lithium aluminum sulfide LiAlS2 (P3m1, no. 156)
functional: DFT (PBE)
bulk modulus: 39 GPa

Au2 Cl1 I5 Rb2 (Cm, no. 8), -2% biaxial strain in the (100) plane
functional: DFT (PBEsol)
calculated smallest direct gap: 0.314 eV

Pb2BiTaO6 (R-3)
functional: DFT (LDA)
remark: doubtful: it includes the strain energy of another functional's geometry
formation energy per atom: -2.0 eV atom⁻¹

Sb2Te3, sheet
functional: DFT (LDA)
electron affinity χ: 4.3 eV

As1 B1 In1 N1 (P-6m2, no. 187)
functional: PBE+D3(BJ)
formation energy per atom: 0.5 eV atom⁻¹

AlNbO4 (Pmn21)
functional: PBE+rVV10L
conduction-band effective mass: 1.26 m₀

Ge1 Si5 W3 (Cm, no. 8), -1.5% uniaxial strain along [010]
functional: DFT (r2SCAN)
remark: doubtful
density of states within about 0.2 eV of the Fermi energy: 0.076 states/eV per atom

titanium tin sulfide TiSnS4, sheet, on the lattice of ZrSnS4
functional: DFT (PBEsol)
electron affinity χ: 6.4 eV

intermetallic CoFe (P-6m2, no. 187), -1.5% biaxial strain in the (0001) plane, other dimensions held
functional: WC
net spin moment: 1.8 μB/atom
observed: unstrained Fe0.5Co0.5 (Pm-3m): saturation moment per atom 2.42 μB (magnetization)

Br3 Ca2 I1 (P-6m2, no. 187)
functional: DFT (LDA)
ρ: 3.204 g/cm^3
average distance from each atom to its closest neighbor: 2.779 angstrom
lattice constant a: 4.869 angstrom
length of lattice vector c: 11.28 angstrom
mean distance between the calcium site and the 5 closest atoms: 2.814 angstrom

wurtzite GaAs (P63mc)
functional: GFN1-xTB (tight binding)
G_VRH: 29.97 GPa
Young's modulus E in the Hill approximation: 76.21 GPa
C11: 98.91 GPa
C12: 38.05 GPa
C13: 27.23 GPa
C33: 117.2 GPa
observed: GaAs (F-43m): Young's modulus 116 GPa; GaAs (zincblende, F-43m): shear modulus 48.8 GPa (isotropic polycrystal average)

C1 Sn3 (P-4m2, no. 115)
functional: DFT (r2SCAN)
density of states within about 0.2 eV of the Fermi energy: 0.321 states/eV per atom
avg. Fermi velocity vF: 8.900 10⁵ m/s

L10 NiFe (P4/mmm, no. 123), started as P4/mmm
functional: DFT (PBEsol)
volume per atom: 11 Å^3/atom
observed: volume 11.49 Å³/atom (diffraction)

titanium silicide TiSi (Cmmm, no. 65), started as Amm2
functional: MACE-MPA-0 (machine-learned potential)
volume per atom: 14 Å^3/atom

O4 Si1 Sn1 (P2_1/c, no. 14), -2.4% biaxial strain in the (001) plane
functional: GLLB-SC
harmonic average of the effective mass of holes over crystal directions: 1.725 m₀

cadmium magnesium sulfide Cd2MgS3 (P3m1, no. 156), +1.2% biaxial strain in the (0001) plane
functional: GLLB-SC
calculated bandgap energy: 3.1 eV